Simulation summary

DFT (PBE) predicts that the neutral point defect V_Te in Hf2Se3Te (#156) (24-atom cell) has a density of states within about 0.4 eV of the Fermi energy of 0.303 states/eV per atom. rev-vdW-DF2 predicts that an isolated sheet of SnSb2Te4 (#166) (1 layer) has an E_vac − E_VBM of 5.10 eV. WC gives a (100)-oriented surface of tungsten phosphide (#109) (8.0 Å film) a density of states within about 0.2 eV of the Fermi energy of 0.503 states/eV per atom. WC gives the (11-20) surface of MnCo (P-6m2) (7.3 Å film) (remark: doubtful) a work function of 4.09 eV. DFT (r2SCAN) gives the (100) surface of C49 HfSi2 (Cmcm) (7.3 Å film) a density of states within about 0.2 eV of the Fermi energy of 0.609 states/eV per atom. PET-MAD-S 1.6 (machine-learned potential) gives a neutral H interstitial in NiAs-type PtSb (P63/mmc) (32-atom cell, Sb-rich) an E_form of 1.08 eV. Experimentally, In2Te5 (phase not stated) has a formation enthalpy of -0.2596 eV/atom (298.15 K). PET-MAD-S 1.6 (machine-learned potential) gives diindium pentatelluride (#87) a formation energy per atom of -0.34 eV atom⁻¹. As measured, MoS2 (2H monolayer, P63/mmc) has an ionisation energy of 6.02 eV (monolayer, UPS). DFT (LDA) gives an isolated sheet of rhombohedral molybdenum disulfide (2 layers) (remark: doubtful) an E_vac − E_VBM of 5.41 eV. DFT (PBEsol) predicts that a (110)-oriented surface of LaIrP (#109) (5.8 Å film) has a work function of 3.29 eV. PBE+D3(BJ) predicts that NbWS2Te2 (#187) (remark: doubtful) has a density of states within about 0.4 eV of the Fermi energy of 0.530 states/eV per atom. In the lab, ZnSe (P63mc) shows a band gap of 2.8 eV (wurtzite, 0 K, direct). DFT (r2SCAN) predicts that wurtzite zinc selenide has a computed band gap of 1.92 eV. DFT (PBEsol) predicts that the (010) surface of NbW4 (Fmmm) (4.5 Å film) has a work function of 4.67 eV.